DFT results

| crystal | space group | case | theory | remark | calculated minimum direct band gap [eV] | expt. |
|---|---|---|---|---|---|---|
| MgZn5Se6 | P3m1 | -0.8% biaxial strain in the (10-10) plane | HSE06@PBE | - | 2.659 | - |
| BaSrZr2O6 | P4/mmm | - | DFT (r2SCAN) | - | 3.807 | - |
| wurtzite InP | P63mc | - | HSE06@PBE | - | 1.299 | InP (P63mc): band gap 1.42 eV (nanostructure, 300 K, photoluminescence) |
| YAl2N3 | P-3m1 | - | hybrid DFT (HSE06) | - | 2.567 | - |
| Sr2Bi2O5 | P21/c | on the lattice of Ba2Bi2O5 | DFT (PBE) | - | 2.229 | - |
| GeBi2Sb2Te7 | P-3m1 | - | DFT (LDA) | - | 0.214 | - |
| C | Fd-3m | +1.5% biaxial strain in the (001) plane | hybrid DFT (HSE06) | - | 6.600 | unstrained C (diamond, Fd-3m): smallest direct gap 7.02 eV (single crystal, 295 K, reflectance) |
| Sb2Se2Te | R3m | +1% biaxial strain in the (0001) plane | hybrid DFT (HSE06) | doubtful: the step to a band edge, which was taken from another method's bands, may not hold here | 0.209 | - |